Calculated properties

zinc titanium nitride (ZnTi3N2) (P6_3/mmc, no. 194) / r2SCAN meta-GGA / D(E_F): 0.38 per eV per atom
schreibersite (Fe2NiP) / r2SCAN meta-GGA / ΔE_f: -0.3 eV/atom
Na3B6O10Cl (P2_12_12_1, no. 19) / r2SCAN meta-GGA / average volume per atom: 12 Å3/atom; vs experiment: volume = 11.83 Å³/atom (296 K, diffraction)
Ba3In2As4 (C2/m) / r2SCAN+rVV10 shifted to the HSE06 gap / index of refraction at 589 nm for light polarized 16° from the c-axis: 3.98 / index of refraction along b at a wavelength of 589 nm: 3.85 / refractive index for 589 nm light polarised at an angle of 50° to the a-axis: 3.97